First-principles data

1. MoSSe, sheet: PBE+D3(BJ) unit-cell parameter a 3.215 Å, ⟨d_NN⟩ 2.447 Å, thickness t measured between outermost atomic centres 3.245 Å
2. FeCoNi (P3m1): GGA-PBEsol enthalpy of formation 0.0 eV/atom
3. hexagonal hafnium nitride (HfN) (No. 194): MACE-MPA-0 (machine-learned potential) enthalpy of formation -1.8 eV/atom; vs measured: HfN (B1, Fm-3m): formation enthalpy -88.2 kcal/mol, or -1.91 eV/atom (298 K)
4. WSSe, sheet, two layers, parallel, S over W: DFT-LDA (remark: doubtful) ionization energy 4.7 eV
5. trigonal CNTaV (No. 156): GGA-PBE mean atomic volume 10 A^3/atom
6. In4P2SbAs (P-4m2), 2 + 2 superlattice: PBEsol+D3 mean atomic volume 28 A^3/atom
7. InGaTe2, sheet: MS2 (remark: doubtful) electron affinity χ 3.9 eV
8. fcc ruthenium: r²SCAN mean atomic volume 14 A^3/atom; vs measured: Ru (P63/mmc): volume 13.55 Å³/atom (diffraction)
9. trigonal ordered In0.5Al0.25Ga0.25S0.25Se0.75 (No. 156), 1 + 1 superlattice: PBE+D3(BJ) theoretical density 4.760 g/cm³, ⟨d_NN⟩ 2.534 Å, unit-cell parameter a 3.833 Å, length of lattice vector c 16.32 Å, mean nearest-neighbour (NN) distance of gallium for a coordination number of 4 2.472 Å, mean nearest-neighbour (NN) distance of aluminum for a coordination number of 4 2.523 Å
10. hexagonal InO3Sc (No. 194): GGA-PBEsol (remark: doubtful) directional harmonic mean hole mass ⟨1/m_h*⟩⁻¹ 0.670 m₀
11. indium monosulfide (InS), two-dimensional structure, two layers, turned 180°, S over S: PBE+D3(BJ) unit-cell parameter a 3.867 Å, ⟨d_NN⟩ 2.534 Å, thickness t measured between outermost atomic centres 14.00 Å, centre-to-centre interlayer spacing 8.803 Å
12. tetragonal ordered Sn0.5Si0.5O2 (No. 82): SevenNet-l3i5 (machine-learned potential) mean atomic volume 19 A^3/atom
13. tetragonal Ge2SiTi (No. 115), 2 + 2 superlattice: GGA-PBE theoretical density 3.892 g/cm³, ⟨d_NN⟩ 2.459 Å, unit-cell parameter a 3.984 Å, length of lattice vector c 11.90 Å, mean nearest-neighbour (NN) distance of silicon for a coordination number of 4 2.434 Å, mean nearest-neighbour (NN) distance of titanium for a coordination number of 4 2.539 Å
14. monoclinic GePdPtSi (No. 6), 1 + 1 superlattice: DFT-LDA (remark: doubtful: it includes the strain energy of another functional's geometry) enthalpy of formation -0.6 eV/atom
15. orthorhombic AsCdLaLiSb (No. 47), 1 + 1 superlattice: PET-OMAD-S (machine-learned potential) enthalpy of formation -0.6 eV/atom
16. ordered In0.5Ga0.5S, two-dimensional structure, two layers, parallel, S over S: PBE+D3(BJ) unit-cell parameter a 3.718 Å, ⟨d_NN⟩ 2.442 Å, thickness t measured between outermost atomic centres 13.51 Å, centre-to-centre interlayer spacing 8.561 Å
17. Bi2Se2Te, two-dimensional structure, two layers, turned 180°, Se over Se: r2SCAN+D3(BJ) ionization energy 6.0 eV
18. trigonal ordered Cd0.75Hg0.25S0.5Te0.5 (No. 156): r²SCAN (remark: doubtful: it includes the strain energy of another functional's geometry) enthalpy of formation -0.5 eV/atom
19. monoclinic ordered GaP0.5As0.25Sb0.25 (No. 8): GGA-PBEsol unit-cell parameter a 13.29 Å, lattice constant b 4.002 Å, length of lattice vector c 6.932 Å, theoretical density 4.916 g/cm³, ⟨d_NN⟩ 2.401 Å, lattice parameter β (conventional cell) 100.0 deg
20. cubic aluminum phosphide: GGA-PBE theoretical density 2.307 g/cm³, ⟨d_NN⟩ 2.384 Å, unit-cell parameter a 5.506 Å, mean nearest-neighbour (NN) distance of aluminum for a coordination number of 4 2.384 Å; vs measured: density 2.4 g/cm³ (cubic, 300 K), a = 5.462 Å
21. orthorhombic Ge2PdPt (No. 31): GGA-PBE enthalpy of formation -0.5 eV/atom
22. hexagonal tungsten disulfide (WS2) (No. 194): r²SCAN electron effective mass 0.50 m₀
23. trigonal CoCu3Ni2 (No. 156): MACE-MPA-0 (machine-learned potential) mean atomic volume 11 A^3/atom
24. orthorhombic OSeTlY (No. 25): GGA-PBEsol electron effective mass 0.43 m₀